{"compound": "kesterite Cu₂ZnSnSe₄", "system": "+3% shear strain between [110] and [001]", "lab value": "unstrained Cu2ZnSnSe4 (I-4): highest zone-centre phonon 236 cm⁻¹ (powder, Raman)", "method": "PET-OMAD-S+D3(BJ) (machine-learned potential)", "remark": "without LO-TO splitting", "highest phonon wavenumber at q = 0 (without LO–TO splitting) [cm⁻¹]": 233}
{"compound": "Nb₄C₂SeSTe₂", "space_group": "Cm, No. 8", "system": "+1.5% biaxial strain in the (100) plane", "method": "r2SCAN+D3(BJ)", "remark": "without LO-TO splitting", "highest phonon wavenumber at q = 0 (without LO–TO splitting) [cm⁻¹]": 570}
{"compound": "TaZrS3Te", "space_group": "P3m1", "system": "on the lattice of TaMoS3Te", "method": "rVV10", "remark": "without LO-TO splitting", "highest phonon wavenumber at q = 0 (without LO–TO splitting) [cm⁻¹]": 379}
{"compound": "Mg₄STe₃", "space_group": "Cm, No. 8", "method": "DFT-PBEsol", "remark": "without LO-TO splitting", "highest phonon wavenumber at q = 0 (without LO–TO splitting) [cm⁻¹]": 326}
{"compound": "MgCu₂SiS₄", "space_group": "I4̄2m, No. 121", "system": "+0.75% biaxial strain in the (001) plane", "method": "r2SCAN+D3(BJ)", "remark": "without LO-TO splitting", "highest phonon wavenumber at q = 0 (without LO–TO splitting) [cm⁻¹]": 508}
{"compound": "Ca2CuO3", "space_group": "Immm", "system": "-2% uniaxial strain along [100]", "lab value": "unstrained Ca2CuO3 (Immm): highest zone-centre phonon 670 cm⁻¹ (powder, FTIR transmission)", "method": "DFT-HSE06", "remark": "without LO-TO splitting", "highest phonon wavenumber at q = 0 (without LO–TO splitting) [cm⁻¹]": 645}
{"compound": "Ni₂CuAl", "space_group": "Pmmm, No. 47", "method": "DFT-r2SCAN", "remark": "without LO-TO splitting", "highest phonon wavenumber at q = 0 (without LO–TO splitting) [cm⁻¹]": 340}
{"compound": "Ba₂Ag₃Ga", "space_group": "Pmm2, No. 25", "method": "DFT-r2SCAN", "remark": "without LO-TO splitting", "highest phonon wavenumber at q = 0 (without LO–TO splitting) [cm⁻¹]": 158}